First-principles data

r2SCAN run on H6 Pt1 Rb2 (Fm3̄m) finished: atomic volume = 17.0 Å³ per atom
r2SCAN+D3(BJ) run on Ga1 Se2 (P1̄) finished: atomic volume = 25.7 Å³ per atom
HSEsol run on Al1 Ge1 La1 Pb1 (P3m1) finished: atomic volume = 25.9 Å³ per atom
PBEsol run on Ru2IrCo4 (Cm) finished: atomic volume = 12.0 Å³ per atom
MACE-MPA-0 (machine-learned potential) run on Co2 Ni1 W1 (P4/mmm) finished: atomic volume = 11.7 Å³ per atom
r2SCAN run on ZnCd2Te3 (Cmc21) finished: atomic volume = 32.9 Å³ per atom
r2SCAN run on BaPtAl2 (Cmcm) finished: atomic volume = 24.5 Å³ per atom
r2SCAN run on P1 Pd1 Ru1 (F4̄3m) finished: atomic volume = 14.3 Å³ per atom
HSE06 run on Ag4 O8 Si1 Sn1 Zn2 (P1) finished: atomic volume = 14.2 Å³ per atom
PBEsol run on Cu8 Rh1 (I4/mmm) finished: atomic volume = 11.6 Å³ per atom
r2SCAN run on Ba2 F1 O3 Y1 (P4/nmm) finished: atomic volume = 18.6 Å³ per atom
r2SCAN-L run on A15 Mo3Si (Pm-3n) finished: atomic volume = 14.7 Å³ per atom [observed: volume = 14.64 Å³/atom (diffraction)]
r2SCAN run on Ga1 P1 Si2 (I4̄2d) finished: atomic volume = 20.0 Å³ per atom
rigid-ion Morse (force field) run on Ge1 O12 Si3 Zn4 (P1̄) finished: atomic volume = 8.7 Å³ per atom
PBEsol run on strontium mononitride (C2/m) finished: atomic volume = 20.7 Å³ per atom
HSE06+D3 run on As1 S1 Si1 (P1̄) finished: atomic volume = 23.9 Å³ per atom